DFT results

Crystal	Symmetry	Case	expt.	Theory	Result
Ba₃ZrTi₂O₉	Amm2	-	-	PET-MAD-S 1.6+D3(BJ) (machine-learned potential)	cell volume per atom 13.6 Å³ per atom
Ba₂BiNbO₆	Amm2	-	Ba2BiNbO6 (double perovskite, R-3): smallest direct gap = 3.24 eV (film, UV-vis transmission and reflection)	RPBE	theoretical minimum direct band gap 0.933 eV
zinc-blende ZnSe	F-43m	+2% biaxial strain in the (111) plane	-	SevenNet-0 (machine-learned potential)	elastic strain energy 6.344 meV/atom; average in-plane normal stress (+ tensile, − compressive) 2.096 GPa
ScIn₂GaO₆	P6̄m2	under an applied pressure of 4 GPa	-	HSEsol	theoretical electronic band gap 3.31 eV